When RbNI (P2₁/c, no. 14) is calculated with r2SCAN+rVV10, the V/N is 45.0 Å³ per atom. When Cs₃InAs₂ (Ibam, no. 72) is calculated with r2SCAN+rVV10, the V/N is 39.4 Å³ per atom. We ran r²SCAN on MgTiNi₂ (P4/mmm, no. 123) and found that its V/N is 13.8 Å³ per atom. When C₇H₁₄O₆ (C2, no. 5) is calculated with r2SCAN+rVV10, the V/N is 7.6 Å³ per atom. When BaRuAl₄ (Pmma, no. 51) is calculated with r²SCAN, the V/N is 21.8 Å³ per atom. When PbUO2(SeO3)2 (Pmc21) is calculated with r²SCAN, the V/N is 16.9 Å³ per atom. In experiments on it, the volume is 16.25 Å³/atom (293 K, diffraction). We ran r2SCAN+U+rVV10 on TiCl3 (C2/m) and found that its V/N is 24.2 Å³ per atom. In the lab, it shows a volume of 23.39 Å³/atom (diffraction). We ran r²SCAN on YScRuPd (F4̄3m, no. 216) and found that its V/N is 18.6 Å³ per atom. We ran r²SCAN on Ta₄NbCr (P4/mmm, no. 123) and found that its V/N is 17.0 Å³ per atom. We ran r²SCAN on MnPd₅Pt₂ (Pbam, no. 55) and found that its V/N is 14.9 Å³ per atom. When W₂GaSi₃ (P4mm, no. 99) is calculated with r²SCAN, the V/N is 13.9 Å³ per atom. We ran r²SCAN on Ba3Pd7In2 (R-3m) and found that its V/N is 21.9 Å³ per atom. When K₂AcPuTe₄ (P2/m, no. 10) is calculated with r2SCAN+rVV10, the V/N is 38.8 Å³ per atom. We ran r²SCAN on HfMn₆Sn₆ (P6/mmm, no. 191) and found that its V/N is 18.7 Å³ per atom. When LaYRh₄In₂ (P6̄m2, no. 187) is calculated with r²SCAN, the V/N is 20.0 Å³ per atom. When C₂₅H₃₅NO₄ (P1, no. 1) is calculated with r2SCAN+rVV10, the V/N is 8.4 Å³ per atom. When Bi₂O₃ (Pbcn, no. 60) is calculated with r2SCAN+rVV10, the V/N is 17.0 Å³ per atom. Experiment gives Bi2O3 (P-421c) a volume of 16.88 Å³/atom (diffraction). We ran r2SCAN+rVV10 on Y3SbP (Pnma) and found that its V/N is 25.8 Å³ per atom. When CaRuAsF (P4/nmm) is calculated with r²SCAN, the V/N is 16.6 Å³ per atom. We ran r2SCAN+rVV10 on CrPSe₃S (C2/m, no. 12) and found that its V/N is 22.9 Å³ per atom. We ran r²SCAN on TaPt₁₂Sn₃ (P4/mmm, no. 123) and found that its V/N is 16.2 Å³ per atom. When AuBi₂Se (R3̄m, no. 166) is calculated with r2SCAN+rVV10, the V/N is 26.1 Å³ per atom. We ran r²SCAN on Zr₂VMo₃ (R3̄m, no. 166) and found that its V/N is 17.8 Å³ per atom. We ran r2SCAN+rVV10 on Sc₁₃Os₃Br₁₆ (Pnnm, no. 58) and found that its V/N is 27.7 Å³ per atom.